GeMn$_2$Se$_4$ (Cmmm); HSE06 hybrid DFT (remark: not the ground state); magnetic moment 0.00 μB/atom
Cd2HgZn3Te6 (P3m1); HSE06 hybrid DFT; calculated band gap 1.24 eV
chalcopyrite BCuSe$_2$, uniaxial strain ε = +1.5% along [110]; DFT (PBEsol); lowest ω$_{opt}$(Γ) (< 0 if imaginary) 72.96 cm^-1
ordered In$_{0.8}$Ga$_{0.2}$P$_{0.4}$Sb$_{0.6}$ (R3m), +1.6% equibiaxial strain in (0001); HSE06 hybrid DFT; strain energy per atom 5.273 meV per atom; average in-plane normal stress (+ tensile, − compressive) 1.720 GPa
Al$_2$CS (I-42d); DFT (PBEsol); single-crystal elastic constant C33 169.6 GPa; single-crystal elastic constant C44 94.21 GPa; VRH Poisson's ratio 0.260; polycrystalline P-wave velocity 8.766 km s⁻¹; v$_t$ (polycrystal) 4.991 km s⁻¹; θ$_D$^el 667.0 K
Sr$_2$CuO$_3$ (distrontium cuprate) (Immm), uniaxial strain ε = +1% along [001]; r2SCAN meta-GGA; cell parameter a 3.503 Å; b 3.915 Å; c 12.71 Å; mass density 5.463 g cm⁻³; mean NN distance 2.149 Å; d$_{min}$(Cu–first shell) 1.953 Å [experiment: Sr2CuO3 (orthorhombic, linear Cu-O chains, Immm): a = 12.709, b = 3.914, c = 3.499 Å (powder X-ray diffraction, on the paper's own axes)]
CuBS2 (I-42d); r2SCAN+D3(BJ)-ATM; lowest ω$_{opt}$(Γ) (< 0 if imaginary) 104.5 cm^-1; mean electronic dielectric constant ε$_∞$ 7.806; n$_∞$ (orientational average) 2.794
Mg2Mn3O8 (P63mc); SevenNet-l3i5 (machine-learned potential); atomic volume 10.7 Å³/atom
Hf$_2$Si (dihafnium silicide) (I4/mcm); SCAN (remark: doubtful); electronic density of states near the Fermi level (within about 0.4 eV) 0.393 states/eV per atom
Al$_5$As$_4$In$_2$Sb$_3$ (R3m); HSE06 hybrid DFT; formation energy -0.38 eV per atom
intermetallic PdCu$_4$Sn (F-43m); r2SCAN-L; formation energy -0.05 eV per atom
ordered Sc$_{0.75}$Ga$_{0.25}$N (I4/mmm); PET-OMat-S+D3(BJ) (machine-learned potential) (remark: without LO-TO splitting); highest phonon wavenumber at q = 0 (without LO–TO splitting) 573 cm^-1
Y2SnN (R-3m); r2SCAN meta-GGA; formation energy -1.32 eV per atom
intermetallic Ti$_2$MoPt (Fm-3m); PET-OMAD-S (machine-learned potential); modulus of rigidity (Hill average) 84.41 GPa; polycrystalline Young's modulus (Hill) 220.3 GPa; single-crystal elastic constant C11 318.6 GPa; single-crystal elastic constant C12 122.9 GPa; single-crystal elastic constant C44 76.48 GPa; VRH Poisson's ratio 0.305
ZrO2 (P42/nmc), +4.5% shear strain between [100] and [001]; DFT (PBEsol); lowest ω$_{opt}$(Γ) (< 0 if imaginary) 121.5 cm^-1; mean electronic dielectric constant ε$_∞$ 5.569; n$_∞$ (orientational average) 2.360 [experiment: ZrO2 (tetragonal, P42/nmc): refractive index = 2.05 (film, visible region, approximate); unstrained ZrO2 (tetragonal, P42/nmc): electronic permittivity = 4.9 (orientation average)]
Zn3Se2Te (Imm2); DFT (PBEsol); atomic volume 24.2 Å³/atom